DFT results

TlSbF$_6$ (thallium hexafluoroantimonate) (R$\bar{3}$m)
functional: GW (G0W0 from PBEsol)
calculated band gap: 7.93 eV

SnPtS3Se (Pm)
functional: GW (G0W0 from r2SCAN)
calculated band gap: 1.71 eV

C$_6$H$_4$ClNO$_2$ (P1), pressurized to 4 GPa
functional: r2SCAN+rVV10
calculated band gap: 3.02 eV

rubidium yttrium sulfide (RbYS$_2$) (P6$_3$/mmc)
functional: HSE06
calculated band gap: 3.35 eV
experiment: RbYS2 (R-3m): band gap 4.04 eV (doped, band edge in photoluminescence excitation)